Simulation summary

Ge1 Pt1 Zr1 in F-43m, #216 | mBJ | effective mass of electrons: 1.19 m_e
wurtzite Si0.5Ge0.5 in P63mc, #186, (0001)-plane biaxial strain: -1.6% | GLLB-SC | calculated band-gap energy: 0.72 eV [experiment: Si0.5Ge0.5 (alloy, amorphous): optical gap 1.43 eV (film, hydrogenated a-Si,Ge:H, about 50 at.% Ge, magnetron sputtered, Tauc plot)]
As1 Au1 Ga1 P1 in P3m1, #156, in the unit cell of InGaPAs | PBEsol | mean nearest-neighbour (NN) spacing: 2.463 Å | mean Au-site bond distance (CN = 4): 2.502 Å
ilmenite-type MgGeO3 in R-3, at 12 GPa | BLYP | hole conductivity effective mass (directional harmonic mean): 2.002 m_e
wurtzite ZnTe in P63mc, #186, (0001)-plane biaxial strain: -3.6% | PET-MAD-S 1.6 (machine-learned potential) | average volume per atom: 27.0 Å³ per atom [experiment: unstrained ZnTe (P63mc): volume 27.59 Å³/atom (diffraction)]
L11 PtCu in R-3m, at 10 GPa | PBEsol | ρab (phonon-limited, 300 K): 2.351 μΩ cm | phonon resistivity ρph parallel to c at T = 300 K: 4.280 μΩ cm | dimensionless electron–phonon coupling λel-ph: 0.132 | 300 K electron mean free path: 31.78 nm
cubic CaF2, under an applied pressure of 4 GPa | GW (G0W0 from PBE) | calculated band-gap energy: 10.87 eV [experiment: CaF2 (Fm-3m) at ambient pressure: band gap 11.8 eV]
cristobalite-like BPO4 | PBE+D3(BJ) (remark: doubtful) | hole conductivity effective mass (directional harmonic mean): 3.696 m_e